Computed values

Within SevenNet-l3i5 (machine-learned potential), RbLi2BiCl6 in R-3 is found to have a heat of formation of -1.58 eV atom⁻¹.
AgZnPO4 in I-4 was studied in r2SCAN meta-GGA, where its heat of formation equals -1.81 eV atom⁻¹.
C15 TiCr2 was studied in MACE-MPA-0 (machine-learned potential), where its heat of formation equals -0.11 eV atom⁻¹.
Within GGA-PBEsol, Hf2InO (hafnium indium oxide) in P6_3/mmc is found to have a heat of formation of -1.32 eV atom⁻¹.
Ba4Ge3O10 in I4/mmm was studied in r2SCAN meta-GGA, where its heat of formation equals -2.46 eV atom⁻¹.
Zr2CoNi intermetallic in Amm2 was studied in GAM, where its heat of formation equals -0.18 eV atom⁻¹.
Within GGA-PBEsol, C24H56BiI9N4 in P-1 is found to have a heat of formation of -0.29 eV atom⁻¹.
C4H4AlI3N2 in P-1 was studied in DFT-LDA (remark: doubtful: it includes the strain energy of another functional's geometry), where its heat of formation equals -0.41 eV atom⁻¹.
Within RPA@PBEsol, L21 MnCo2Al (remark: doubtful: it includes the strain energy of another functional's geometry) is found to have a heat of formation of -0.30 eV atom⁻¹. When MnCo2Al (alloy, Pm-3m) is measured, the formation enthalpy is -110.4 kJ/mol, or -0.2861 eV/atom (298 K, high-temperature direct synthesis calorimetry).
ordered W0.5Mo0.5Pt in Cmmm was studied in HSE06 hybrid DFT (remark: doubtful: it includes the strain energy of another functional's geometry), where its heat of formation equals -0.24 eV atom⁻¹.
Within HSE06 hybrid DFT, ScPdGa intermetallic in Pnma (remark: doubtful: it includes the strain energy of another functional's geometry) is found to have a heat of formation of -0.99 eV atom⁻¹.
Within DFT-LDA, PuMg2 in Fd-3m is found to have a heat of formation of 0.17 eV atom⁻¹.
ordered PbHgSe0.5Te1.5 in Pmm2 was studied in PET-MAD-S 1.6 (machine-learned potential), where its heat of formation equals -0.29 eV atom⁻¹.
Within WC, CoPt2Ni5 intermetallic in I4/mmm (remark: doubtful: it includes the strain energy of another functional's geometry) is found to have a heat of formation of -0.01 eV atom⁻¹.
Within r2SCAN+rVV10, SnReS4 (tin rhenium sulfide) in P2/m is found to have a heat of formation of -0.41 eV atom⁻¹.
Zn2Pd6B (zinc palladium boride) in Fm-3m was studied in HSE06 hybrid DFT (remark: doubtful: it includes the strain energy of another functional's geometry), where its heat of formation equals -0.56 eV atom⁻¹.
VCo5Al2 intermetallic in R-3m was studied in DFT-LDA (remark: doubtful: it includes the strain energy of another functional's geometry), where its heat of formation equals -0.28 eV atom⁻¹.
Rb2K2Mg2SnSi in Amm2 was studied in MACE-MPA-0 (machine-learned potential), where its heat of formation equals -0.02 eV atom⁻¹.
Within GAM, TiSiP in P4/nmm is found to have a heat of formation of -0.58 eV atom⁻¹.
Within r2SCAN meta-GGA, K2TlPO4 in Imm2 is found to have a heat of formation of -2.18 eV atom⁻¹.
LaPtBiO (lanthanum platinum bismuth oxide) in P4/nmm was studied in MACE-MPA-0 (machine-learned potential) (remark: doubtful: it relaxed to a cell whose proportions differ from the given one's by over 8%), where its heat of formation equals -1.74 eV atom⁻¹.
Within r2SCAN meta-GGA, a sheet of Sn2PtS6 (tin platinum sulfide) is found to have a heat of formation of -0.51 eV atom⁻¹.
Ca4MgTe5 (calcium magnesium telluride) in R-3m was studied in GGA-PBEsol, where its heat of formation equals -1.48 eV atom⁻¹.
ordered Li4Sn0.5Si0.5O4 in Amm2 was studied in r2SCAN meta-GGA, where its heat of formation equals -2.32 eV atom⁻¹.
Within GGA-PBEsol, Sr2UNiO6 in Fm-3m is found to have a heat of formation of -2.64 eV atom⁻¹.
Within RPA@r2SCAN, HfH2Se2 in C2/m is found to have a heat of formation of -0.86 eV atom⁻¹.
Within GGA-PBEsol, IrCu intermetallic in Pm-3m is found to have a heat of formation of 0.32 eV atom⁻¹.
Within r2SCAN meta-GGA, Ga5Sb3Se3 in Pmm2 is found to have a heat of formation of -0.41 eV atom⁻¹.
W2CoPt intermetallic in Pmmm was studied in MACE-MPA-0 (machine-learned potential), where its heat of formation equals -0.08 eV atom⁻¹.
monoclinic Ga2O3 was studied in r2SCAN meta-GGA, where its heat of formation equals -2.11 eV atom⁻¹. Measurements on it find a formation enthalpy of -1089.1 kJ/mol (monoclinic, 298 K).
ordered Sr0.5Ca0.5Pt3Al2 in P6/mmm was studied in PBEsol+SOC (remark: doubtful: it includes the strain energy of another functional's geometry), where its heat of formation equals -0.98 eV atom⁻¹.
Within SevenNet-0 (machine-learned potential), Sr5Cu intermetallic in P4/mmm is found to have a heat of formation of 0.02 eV atom⁻¹.